{"compound": "Sr4NBiO", "space_group": "I4mm, no. 107", "method": "DD-r2SCANH", "calculated smallest direct gap [eV]": 1.338}
{"compound": "chalcopyrite zinc silicon phosphide", "system": "(100)-plane biaxial strain: +2%", "method": "DD-r2SCANH", "calculated smallest direct gap [eV]": 2.119, "lab value": "unstrained ZnSiP2 (chalcopyrite, I-42d): smallest direct gap 2.98 eV (A transition, pseudodirect material)"}
{"compound": "cubic gallium nitride", "method": "GLLB-SC", "calculated smallest direct gap [eV]": 2.946, "lab value": "band gap 3.3 eV (zincblende, 0 K, direct)"}
{"compound": "Y2Sc2AlN5", "space_group": "R3m", "system": "+2% uniaxial strain along [1-100], other dimensions held", "method": "CAM-B3LYP+SOC", "calculated smallest direct gap [eV]": 4.976, "energy relative to the unstrained cell [meV/atom]": 5.427, "uniaxial stress, positive in tension [GPa]": 7.077}
{"compound": "ordered Cd0.25Zn0.75O", "space_group": "Amm2, no. 38", "method": "DFT-HSE06", "calculated smallest direct gap [eV]": 1.925, "lab value": "Cd0.25Zn0.75O (alloy, P63mc): band gap 2.46 eV (film, near-band-edge luminescence)"}
{"compound": "Rb2Ag2ThS4", "space_group": "C2/m, no. 12", "system": "cell parameters taken from K2Ag2ThS4", "method": "DFT-HSE06", "calculated smallest direct gap [eV]": 2.344}
{"compound": "Cs2CaCd2Se4", "space_group": "C2/m, no. 12", "system": "(010)-plane biaxial strain: -2%", "method": "DFT-HSE06", "calculated smallest direct gap [eV]": 2.429}
{"compound": "LuCoH6", "space_group": "R-3m, no. 166", "system": "(0001)-plane biaxial strain: +0.75%", "method": "DFT-HSE06", "calculated smallest direct gap [eV]": 3.375}
{"compound": "BaLa2SnO6", "space_group": "R3", "system": "+3% uniaxial strain along [0001], other dimensions held", "method": "DFT-r2SCAN", "calculated smallest direct gap [eV]": 3.877}
{"compound": "AgRbBi2S4", "space_group": "C2", "method": "TASK", "calculated smallest direct gap [eV]": 2.249}
{"compound": "ordered Sn0.125Si0.875", "space_group": "I-42m, no. 121", "system": "pressurized to 1 GPa", "method": "PBE0", "calculated smallest direct gap [eV]": 1.782}
{"compound": "HgZn2S3", "space_group": "C2", "method": "r2SCAN+D3(BJ)", "calculated smallest direct gap [eV]": 2.000}
{"compound": "Pb3CdSe4", "space_group": "C2/m", "system": "-0.75% biaxial strain in the (010) plane", "method": "DFT-HSE06", "calculated smallest direct gap [eV]": 1.358}
{"compound": "3R-WS2", "space_group": "R3m", "method": "DFT (LDA)", "calculated smallest direct gap [eV]": 1.818, "lab value": "smallest direct gap 2.06 eV (3R, 77 K, A exciton transition energy, exciton binding not added)"}
{"compound": "Al2BAs3", "space_group": "P3m1, no. 156", "method": "WC", "calculated smallest direct gap [eV]": 0.355}
{"compound": "TiSiO4", "space_group": "F-43m", "system": "+3% biaxial strain in the (001) plane, other dimensions held", "method": "DFT-r2SCAN", "calculated smallest direct gap [eV]": 4.316}